Calculated properties

Formula & Space group & Case & Functional & Remark & Result & measured \\
\hline
ScGaAl$_{2}$P$_{4}$(110) surface & P4/mmm & 5.2 Å thick film & WC & doubtful: it includes the strain energy of another functional's geometry & surface energy γ 0.60 J/m^2 & - \\
3C-SiC(110) surface & F$\bar{4}$3m & hydrogen-terminated film, 4.6 Å thick & SCAN & doubtful: it includes the strain energy of another functional's geometry & E$_{surf}$ with the bulk solid and H$_{2}$ molecules as reference states -0.077 J/m^2 & - \\
1T-HfSe$_{2}$ & P$\bar{3}$m1 & two-dimensional (2D) nanosheet, 4L & MACE-MPA-0+D3(BJ) (machine-learned potential) & - & cleaving energy 0.49 J/m^2 & - \\
CdZnO$_{2}$(11$\bar{2}$0) surface & R3m & 8.4 Å thick film & GGA-PBEsol & - & surface energy γ 0.74 J/m^2 & - \\
ScGa$_{3}$O$_{6}$ & R3 & - & GGA-PBE & doubtful & hole effective mass (harmonic mean over directions) 1.957 m0 & - \\
Sc$_{4}$YN$_{5}$ & C2/m & C replacing N (next to 4 Sc and 2 Y), 6.67% C doping & GGA-PBE & doubtful & total magnetic moment per cell 0.105 Bohr magnetons; max. atomic spin moment m$_{s}$ 0.035 Bohr magnetons & - \\
B4 MgO & - & neutral Mg-site vacancy, 36-atom host supercell & GGA-PBE & - & total magnetic moment per cell 2 Bohr magnetons; max. atomic spin moment m$_{s}$ 0.324 Bohr magnetons & - \\
Ge$_{2}$TeS & - & two-dimensional (2D) nanosheet & SCAN & - & ionization energy 4.46 eV & - \\
monoclinic InGaO$_{3}$(100) surface & C2/m & 6.4 Å thick film & r²SCANh & - & electron affinity χ 4.20 eV & - \\
InGaBi$_{2}$(001) surface & P$\bar{4}$m2 & 19.1 Å thick film & MACE-MPA-0 (machine-learned potential) & - & surface energy γ 0.14 J/m^2 & - \\
TiSi$_{2}$ & - & thin (001)-oriented layer, thickness t ≈ 9 Å & GGA-PBEsol & - & electronic DOS in a window of about ±0.2 eV centered on the Fermi energy 0.799 states/eV per atom & - \\
SnGeSi6O16 & C2/m & - & LDA & - & CBM effective mass 0.49 m0 & - \\
NiAs-type NiTe & - & - & GGA-PBE & - & atomic volume 18.6 Å³ per atom & volume 18.15 Å³/atom (diffraction) \\
Ru$_{2}$PtNi(010) surface & C2/m & 4.0 Å thick film & r²SCAN+rVV10 & - & calculated electronic band gap 0.00 eV & - \\
LiCo2GaO4 & C2/m & (010) surface, 4.2 Å film & GGA-PBEsol & - & electronic DOS in a window of about ±0.2 eV centered on the Fermi energy 1.453 states/eV per atom & - \\
GeSiN$_{2}$O(001) surface & P2$_{1}$ & 9.6 Å thick film & MACE-MPA-0+D3(BJ) (machine-learned potential) & - & surface energy γ 1.64 J/m^2 & - \\
c-BN(110) surface & - & 5.1 Å thick film & GGA-PBE & - & ionization energy 6.46 eV & - \\
Cu3Al & Pmmn & (001) surface, 9.1 Å film & LDA & doubtful: it includes the strain energy of another functional's geometry & surface energy γ 1.87 J/m^2 & - \\
Sn$_{2}$GeSi & R3m & - & r²SCAN & - & electronic DOS in a window of about ±0.2 eV centered on the Fermi energy 0.154 states/eV per atom; mean Fermi velocity ⟨v$_{F}$⟩ 4.880 10⁵ m/s & - \\
Mg3Zn2O5 & - & (100) film, about 13 Å thick ({211} on the underlying cubic axes), with Cu for the outermost Zn & GGA-PBEsol & - & electronic DOS in a window of about ±0.2 eV centered on the Fermi energy 0.309 states/eV per atom; electron spin polarization in an energy window around E$_{F}$ -83.50 %; max. atomic spin moment m$_{s}$ 0.359 Bohr magnetons & - \\
SnGeBi2Sb2Te8 & C2/m & - & rev-vdW-DF2 & doubtful: the gap is so narrow that the bands may be inverted & hole effective mass (harmonic mean over directions) 0.057 m0 & - \\
HgTe & F-43m & (110) surface, 7.0 Å film & GGA-PBEsol & - & ionization energy 4.88 eV & HgTe (F-43m): ionisation energy 5.5 eV (photoelectric threshold) \\
BaSrF$_{4}$ & R$\bar{3}$m & neutral Sr-on-Ba antisite defect, 24-atom host supercell & GGA-PBEsol & - & calculated width of the largest electronic gap close to E$_{F}$ 6.248 eV; calculated energy gap between occupied and unoccupied states 6.248 eV & - \\
MoSeTe & P$\bar{6}$m2 & As replacing Te, 1 of 8 replaced & LDA & doubtful: it includes the strain energy of another functional's geometry & substitutional energy 0.60 eV & - \\
Pd2Si & Pnma & - & r²SCAN+rVV10 & - & electronic DOS in a window of about ±0.4 eV centered on the Fermi energy 0.186 states/eV per atom & - \\
W$_{2}$Se$_{3}$S & Cm & two-dimensional (2D) nanosheet, 2L & optB88-vdW & doubtful & ionization energy 4.85 eV & - \\
Cd$_{4}$Se$_{3}$S & Pm$\bar{3}$m & - & r²SCAN & - & a-axis length 5.637 Å & - \\
NaLiPNbS$_{6}$ & R3 & - & HSE06@PBE & - & calculated electronic band gap 1.53 eV & - \\
BaFeO$_{3}$ & Pm$\bar{3}$m & - & HSEsol & - & calculated electronic band gap 0.00 eV & - \\
LiGaS$_{2}$ & I$\bar{4}$2d & - & GGA-PBE & - & incompressibility 45 GPa & - \\
BiSbSeS$_{2}$ & - & two-dimensional (2D) nanosheet & PBE+D3(BJ) & - & calculated electronic band gap 0.64 eV & - \\
In2SeS & R3m & sheet, 4 layers & r²SCAN+D3(BJ) & doubtful & ionization energy 6.14 eV & - \\